According to revPBE, cubic HgMnF4 in P-43m has a highest spin moment of any atom of 4.463 μ_B.
According to DFT-PBE, cubic CuCoNiAl in F-43m (remark: not the ground state) has a V/N of 11.7 Å3/atom.
According to DFT-r2SCAN, orthorhombic InAlPSb in Pmm2 has a lowest optical phonon frequency at Γ (imaginary shown as negative) of 69.49 cm⁻¹.
According to LDA (VWN), bcc titanium has a calculated band gap of 0.00 eV. In the lab, it shows a band gap of 0 eV (β (bcc), metallic, no gap).
At the DFT-PBE level, trigonal CdPb2SeTe2 in P3m1 shows an electron effective mass of 0.48 m_0.
According to DFT-PBE, rhombohedral Hf3Zr2C5 in R-3m (-1% [0001] uniaxial strain) has a V/N of 12.5 Å3/atom.
At the DFT-PBEsol level, tetragonal KBa4Sb3O in I4/mcm shows a calculated band gap of 1.00 eV.
At the PET-OMAD-S+D3(BJ) (machine-learned potential) level, trigonal Ga8N5P3 in P3m1 shows a C44 of 53.26 GPa, a νH of 0.292, an empirical Vickers hardness estimate of 9.457 GPa, a polycrystalline longitudinal elastic wave velocity vl of 6.303 km/s, a transverse sound velocity vt of the polycrystalline aggregate of 3.417 km/s and a θD from elastic constants of 471.6 K.
According to DFT-PBEsol, a sheet of MnI2 (remark: not the ground state) has a net spin moment of 1.67 Bohr magnetons per atom.
According to DFT-r2SCAN, a sheet of NbWSe4 (remark: doubtful: it includes the strain energy of another functional's geometry) has a formation energy of -0.77 eV atom⁻¹.
At the rigid-ion Morse (force field) level, monoclinic zirconium germanate in P2_1/c shows a V/N of 11.0 Å3/atom. In the lab, ZrGeO4 (I41/a) shows a volume of 10.41 Å³/atom (diffraction).
At the PET-OMAD-S (machine-learned potential) level, orthorhombic nickel monosilicide in Pmmn (+1.2% equibiaxial strain in (001)) shows a V/N of 11.5 Å3/atom. When unstrained NiSi (Pnma) is measured, the volume is 12.10 Å³/atom (diffraction).
According to PET-OMat-S (machine-learned potential), rock-salt magnesium telluride has a bulk modulus K of 46 GPa.
At the DFT-r2SCAN level, hexagonal Ta4WN5 in P-6m2 shows a N(E) within ~0.2 eV of EF of 0.227 states/eV per atom.
According to PBE+U, orthorhombic K2CoVF8 in Cmme has a highest spin moment of any atom of 2.770 μ_B.
At the r2SCAN+rVV10 level, monoclinic W4S3Se2Te3 in Pm ((001)-plane biaxial strain: +3%, cell clamped out of plane) shows an average of the two in-plane principal stresses (tension taken as positive) of 5.933 GPa.